Ag₃Ni (P-6m2) was studied in EAM (force field), where its elastic constant C44 equals 27.99 GPa, its Poisson's ratio (Hill average) equals 0.357, its longitudinal speed of sound in a polycrystal equals 3.949 km/s, its transverse speed of sound in a polycrystal equals 1.862 km/s and its elastic Debye temperature equals 248.1 K.
rocksalt scandium bismuthide (Fm-3m) was studied in PBE, where its elastic constant C44 equals 20.72 GPa, its Poisson's ratio (Hill average) equals 0.276, its longitudinal speed of sound in a polycrystal equals 3.615 km/s, its transverse speed of sound in a polycrystal equals 2.012 km/s and its elastic Debye temperature equals 221.3 K.
Within PET-OMAD-S (machine-learned potential), ordered In₀.₇₅Al₀.₂₅P (P-4m2) is found to have an elastic constant C44 of 44.01 GPa, a Poisson's ratio (Hill average) of 0.296, a Vickers hardness (empirical estimate) of 4.983 GPa, a longitudinal speed of sound in a polycrystal of 5.161 km/s, a transverse speed of sound in a polycrystal of 2.778 km/s and an elastic Debye temperature of 319.9 K.
CdK₄Sb₂ (R-3m) was studied in PET-MAD-S 1.6 (machine-learned potential), where its elastic constant C44 equals 2.14 GPa, its Poisson's ratio (Hill average) equals 0.320, its longitudinal speed of sound in a polycrystal equals 2.697 km/s, its transverse speed of sound in a polycrystal equals 1.389 km/s and its elastic Debye temperature equals 130.2 K.
Within PET-OMAD-S (machine-learned potential), NiIr₃ (P-6m2) is found to have an elastic constant C44 of 106.5 GPa, a Poisson's ratio (Hill average) of 0.299, a longitudinal speed of sound in a polycrystal of 5.187 km/s, a transverse speed of sound in a polycrystal of 2.775 km/s and an elastic Debye temperature of 389.7 K.
HfTa2C3 (P-3m1) was studied in PET-OMat-S (machine-learned potential), where its elastic constant C44 equals 219.0 GPa, its Poisson's ratio (Hill average) equals 0.225, its longitudinal speed of sound in a polycrystal equals 6.232 km/s, its transverse speed of sound in a polycrystal equals 3.713 km/s and its elastic Debye temperature equals 540.4 K.
AlAgTi₂ (I4/mmm) was studied in PET-OMat-S (machine-learned potential), where its elastic constant C44 equals 82.64 GPa, its Poisson's ratio (Hill average) equals 0.345, its longitudinal speed of sound in a polycrystal equals 5.226 km/s, its transverse speed of sound in a polycrystal equals 2.542 km/s and its elastic Debye temperature equals 332.4 K.
Within PBEsol, rocksalt zirconium carbide (Fm-3m) is found to have an elastic constant C44 of 152.9 GPa, a Poisson's ratio (Hill average) of 0.212, a longitudinal speed of sound in a polycrystal of 8.282 km/s, a transverse speed of sound in a polycrystal of 5.007 km/s and an elastic Debye temperature of 705.5 K. In the lab, it shows a C44 of 159.3 GPa (single crystal, 298 K, carbon-deficient, ZrC0.89 to ZrC0.94), a Poisson's ratio of 0.2 (single crystal, 298 K), a longitudinal speed of sound of 8.24 km/s (298 K) and a Debye temperature of 690 K (NaCl type, from elastic constants).
InAgLi₂ (F-43m) was studied in PBEsol, where its elastic constant C44 equals 41.26 GPa and its Poisson's ratio (Hill average) equals 0.317.
Within PET-OMat-S (machine-learned potential), magnesium phosphide (P-3m1) is found to have an elastic constant C44 of 28.82 GPa, a Poisson's ratio (Hill average) of 0.312, a longitudinal speed of sound in a polycrystal of 6.521 km/s, a transverse speed of sound in a polycrystal of 3.405 km/s and an elastic Debye temperature of 420.4 K.
Al₂PtIr (P4/mmm) was studied in PET-OMat-S (machine-learned potential), where its elastic constant C44 equals 85.25 GPa, its Poisson's ratio (Hill average) equals 0.334, its longitudinal speed of sound in a polycrystal equals 4.831 km/s, its transverse speed of sound in a polycrystal equals 2.413 km/s and its elastic Debye temperature equals 332.3 K.
bcc vanadium was studied in MS2, where its elastic constant C44 equals 17.59 GPa, its Poisson's ratio (Hill average) equals 0.434, its longitudinal speed of sound in a polycrystal equals 6.306 km/s, its transverse speed of sound in a polycrystal equals 2.146 km/s and its elastic Debye temperature equals 307.9 K. Experimentally, it has a C44 of 43 GPa (bcc), a Poisson's ratio of 0.365 (bcc), a longitudinal speed of sound of 6.017 km/s (polycrystal, ultrasonic), a transverse speed of sound of 2774 m/s, or 2.774 km/s (293 K) and a Debye temperature of 383 K (A2).
tetragonal CsO2 (I4/mmm) was studied in PBEsol, where its elastic constant C44 equals -0.92 GPa.
WZrC (P3m1) was studied in PET-OMat-S (machine-learned potential), where its elastic constant C44 equals 71.77 GPa, its Poisson's ratio (Hill average) equals 0.307, its longitudinal speed of sound in a polycrystal equals 5.415 km/s, its transverse speed of sound in a polycrystal equals 2.859 km/s and its elastic Debye temperature equals 390.6 K.
Within PET-OMAD-S (machine-learned potential), nickeline (nickel arsenide) (P6₃/mmc) is found to have an elastic constant C44 of 53.20 GPa, a Poisson's ratio (Hill average) of 0.364, a longitudinal speed of sound in a polycrystal of 5.019 km/s, a transverse speed of sound in a polycrystal of 2.321 km/s and an elastic Debye temperature of 323.1 K.
NaKTe (P4/nmm) was studied in PET-OMAD-S (machine-learned potential), where its elastic constant C44 equals 9.55 GPa, its Poisson's ratio (Hill average) equals 0.266, its longitudinal speed of sound in a polycrystal equals 3.048 km/s, its transverse speed of sound in a polycrystal equals 1.720 km/s and its elastic Debye temperature equals 175.6 K.
calcium cyanamide (R-3m) (P = 6 GPa) was studied in PBEsol, where its elastic constant C44 equals -6.07 GPa.
MoWCGe (P3m1) was studied in MACE-MPA-0 (machine-learned potential), where its elastic constant C44 equals 66.35 GPa, its Poisson's ratio (Hill average) equals 0.341, its longitudinal speed of sound in a polycrystal equals 5.206 km/s, its transverse speed of sound in a polycrystal equals 2.558 km/s and its elastic Debye temperature equals 365.7 K.
blue gold (In₂Au) (P = 2 GPa) was studied in PBEsol, where its elastic constant C44 equals 27.13 GPa, its Poisson's ratio (Hill average) equals 0.369, its longitudinal speed of sound in a polycrystal equals 3.310 km/s, its transverse speed of sound in a polycrystal equals 1.508 km/s and its elastic Debye temperature equals 179.1 K. In experiments on In2Au (CaF2 type, Fm-3m) at ambient pressure, the Debye temperature is 187 K (calorimetric, extrapolated to 0 K).
Ga₂AsN (P-4m2) was studied in PBEsol, where its elastic constant C44 equals 69.01 GPa, its Poisson's ratio (Hill average) equals 0.297, its Vickers hardness (empirical estimate) equals 7.444 GPa, its longitudinal speed of sound in a polycrystal equals 5.434 km/s, its transverse speed of sound in a polycrystal equals 2.921 km/s and its elastic Debye temperature equals 382.1 K.
MoWTaP₃ (P3m1) was studied in SevenNet-0 (machine-learned potential), where its elastic constant C44 equals 101.5 GPa, its Poisson's ratio (Hill average) equals 0.370, its longitudinal speed of sound in a polycrystal equals 5.468 km/s, its transverse speed of sound in a polycrystal equals 2.483 km/s and its elastic Debye temperature equals 337.8 K.
Within PBEsol, aluminum arsenide (P = 2 GPa) is found to have an elastic constant C44 of 52.22 GPa, a Poisson's ratio (Hill average) of 0.289, a longitudinal speed of sound in a polycrystal of 5.937 km/s, a transverse speed of sound in a polycrystal of 3.236 km/s and an elastic Debye temperature of 381.8 K. As measured, AlAs (F-43m) at ambient pressure has a longitudinal speed of sound of 5.7 km/s (approximate, derived from GaAs/AlAs superlattice line frequencies with elastic model, along growth axis, Raman folded acoustic phonons). As measured, AlAs (sphalerite, F-43m) at ambient pressure has a Debye temperature of 417 K. As measured, AlAs (zinc blende, F-43m) at ambient pressure has a C44 of 57.2 GPa (300 K). As measured, AlAs (zincblende, F-43m) at ambient pressure has a Poisson's ratio of 0.3.
Within PET-OMat-S (machine-learned potential), RuNiSi2 (P4/mmm) is found to have an elastic constant C44 of 71.73 GPa, a Poisson's ratio (Hill average) of 0.357, a longitudinal speed of sound in a polycrystal of 6.300 km/s, a transverse speed of sound in a polycrystal of 2.971 km/s and an elastic Debye temperature of 434.6 K.
rock-salt HfB (Fm-3m) was studied in PBEsol, where its elastic constant C44 equals 56.46 GPa, its Poisson's ratio (Hill average) equals 0.284, its longitudinal speed of sound in a polycrystal equals 5.173 km/s, its transverse speed of sound in a polycrystal equals 2.842 km/s and its elastic Debye temperature equals 393.4 K.
Within PET-MAD-S 1.6 (machine-learned potential), lead metaniobate (P-31m) is found to have an elastic constant C44 of 36.32 GPa, a Poisson's ratio (Hill average) of 0.319, a longitudinal speed of sound in a polycrystal of 5.012 km/s, a transverse speed of sound in a polycrystal of 2.586 km/s and an elastic Debye temperature of 353.1 K. In the lab, PbNb2O6 (Amm2) shows a longitudinal speed of sound of 3300 m/s (poled piezoelectric ceramic).
Within PET-OMAD-S (machine-learned potential), ordered GaP₀.₅Sb₀.₅ (P-4m2) is found to have an elastic constant C44 of 43.67 GPa, a Poisson's ratio (Hill average) of 0.265, a Vickers hardness (empirical estimate) of 5.156 GPa, a longitudinal speed of sound in a polycrystal of 4.594 km/s, a transverse speed of sound in a polycrystal of 2.600 km/s and an elastic Debye temperature of 298.4 K.
Within PET-OMat-S (machine-learned potential), NbTa₂CN₂ (P3m1) is found to have an elastic constant C44 of 167.6 GPa, a Poisson's ratio (Hill average) of 0.245, a longitudinal speed of sound in a polycrystal of 6.813 km/s, a transverse speed of sound in a polycrystal of 3.961 km/s and an elastic Debye temperature of 585.0 K.
HfTi2C3 (P-3m1) was studied in SevenNet-0 (machine-learned potential), where its elastic constant C44 equals 168.9 GPa, its Poisson's ratio (Hill average) equals 0.265, its longitudinal speed of sound in a polycrystal equals 7.540 km/s, its transverse speed of sound in a polycrystal equals 4.263 km/s and its elastic Debye temperature equals 633.5 K.
Within PET-MAD-S 1.6 (machine-learned potential), Al₂Zr₄CN (P-3m1) is found to have an elastic constant C44 of 101.9 GPa, a Poisson's ratio (Hill average) of 0.190, a longitudinal speed of sound in a polycrystal of 6.813 km/s, a transverse speed of sound in a polycrystal of 4.217 km/s and an elastic Debye temperature of 539.7 K.
AlIn₂NAs₂ (I-4m2) was studied in PBEsol, where its elastic constant C44 equals 42.70 GPa, its Poisson's ratio (Hill average) equals 0.312, its Vickers hardness (empirical estimate) equals 5.142 GPa, its longitudinal speed of sound in a polycrystal equals 4.813 km/s, its transverse speed of sound in a polycrystal equals 2.518 km/s and its elastic Debye temperature equals 300.8 K.
Within PBEsol, tetragonal PbTiO3 (P4mm) (-2% biaxial strain in the (001) plane) is found to have an elastic constant C44 of 47.85 GPa, an energy relative to the unstrained cell of 2.964 meV/atom, a mean in-plane stress, positive in tension of -1.952 GPa, a Poisson's ratio (Hill average) of 0.267, a longitudinal speed of sound in a polycrystal of 4.093 km/s and a transverse speed of sound in a polycrystal of 2.309 km/s. Experiment gives unstrained PbTiO3 (P4mm) a C44 of 65.1 GPa (Brillouin scattering). Experiment gives unstrained PbTiO3 (perovskite, P4mm) a Poisson's ratio of 0.2 (ceramic, approximate).
Within PBEsol, indium nitride (-1.2% biaxial strain parallel to (0001)) is found to have an elastic constant C44 of 45.68 GPa, an energy relative to the unstrained cell of 3.826 meV/atom, a mean in-plane stress, positive in tension of -3.130 GPa, a Poisson's ratio (Hill average) of 0.336, a longitudinal speed of sound in a polycrystal of 5.546 km/s and a transverse speed of sound in a polycrystal of 2.755 km/s. As measured, InN (P63mc) has a C44 of 55 GPa (film, grazing-incidence inelastic x-ray scattering).